{"compound": "InAlTe3", "space_group": "Cc", "method": "r2SCAN+rVV10", "mean atomic volume [Å3/atom]": 34.0}
{"compound": "Y2PBr2", "space_group": "P-3m1", "method": "rev-vdW-DF2", "mean atomic volume [Å3/atom]": 26.7}
{"compound": "matlockite-type barium fluorobromide", "method": "r2SCAN+rVV10", "mean atomic volume [Å3/atom]": 24.9, "measured": "volume = 25.20 Å³/atom (diffraction)"}
{"compound": "(NO2)ClF4", "space_group": "C2/m", "method": "r2SCAN+D4", "mean atomic volume [Å3/atom]": 13.7}
{"compound": "CuSiPS", "space_group": "R3m", "method": "r²SCAN", "mean atomic volume [Å3/atom]": 17.7}
{"compound": "Si2ICl", "space_group": "P3m1", "method": "r2SCAN+rVV10", "mean atomic volume [Å3/atom]": 28.0}
{"compound": "CaCdH", "space_group": "Cmcm", "method": "r²SCAN", "mean atomic volume [Å3/atom]": 20.5}
{"compound": "SrNi12B6", "space_group": "R-3m", "method": "r²SCAN", "mean atomic volume [Å3/atom]": 10.1, "measured": "volume = 10.42 Å³/atom (diffraction)"}
{"compound": "Li2TlIn", "space_group": "Fm-3m", "method": "GGA-PBEsol", "mean atomic volume [Å3/atom]": 19.3}
{"compound": "thallium perrhenate (TlReO4)", "space_group": "Pnma", "method": "r²SCAN", "mean atomic volume [Å3/atom]": 18.5, "measured": "TlReO4 (P21/c): volume = 18.22 Å³/atom (diffraction)"}
{"compound": "Ta3Ge2", "space_group": "P4/mbm", "method": "r²SCAN", "mean atomic volume [Å3/atom]": 16.5}
{"compound": "KAlGe", "space_group": "P4/nmm", "method": "r2SCAN+rVV10", "mean atomic volume [Å3/atom]": 24.9}
{"compound": "TlCa2SbTe4", "space_group": "Cmmm", "method": "rev-vdW-DF2", "mean atomic volume [Å3/atom]": 32.9}
{"compound": "Zr4Ni4Sn3Sb", "space_group": "P-43m", "method": "r²SCAN", "mean atomic volume [Å3/atom]": 19.0}
{"compound": "indium vanadate (InVO4)", "space_group": "Cmm2", "system": "no spin", "method": "r2SCAN+rVV10", "mean atomic volume [Å3/atom]": 11.7, "measured": "InVO4 (Cmcm): volume = 13.53 Å³/atom (diffraction)"}
{"compound": "MgAl2As2Se2S2", "space_group": "P-3m1", "method": "optB86b-vdW", "mean atomic volume [Å3/atom]": 23.3}
{"compound": "BaYAgTe3", "space_group": "Cmcm", "method": "r2SCAN+rVV10", "mean atomic volume [Å3/atom]": 32.0, "measured": "volume = 31.42 Å³/atom (diffraction)"}
{"compound": "CaYbN", "space_group": "P3m1", "method": "r2SCAN+rVV10", "mean atomic volume [Å3/atom]": 21.8}
{"compound": "Ba2IrB", "space_group": "P21/c", "method": "GGA-PBE", "mean atomic volume [Å3/atom]": 30.5}
{"compound": "GdSbBr6", "space_group": "R3", "method": "r2SCAN+rVV10", "mean atomic volume [Å3/atom]": 34.3}
{"compound": "LiW4O8", "space_group": "P-4", "method": "r²SCAN", "mean atomic volume [Å3/atom]": 10.5}
{"compound": "zinc-blende silicon phosphide", "method": "r²SCAN", "mean atomic volume [Å3/atom]": 18.3, "measured": "SiP (Cmc21): volume = 20.64 Å³/atom (293 K, diffraction)"}
{"compound": "K2Na7Ca3O4", "space_group": "R-3m", "method": "r²SCAN", "mean atomic volume [Å3/atom]": 25.8}
{"compound": "SrZn2O3", "space_group": "Cmc21", "method": "GGA-PBEsol", "mean atomic volume [Å3/atom]": 14.0}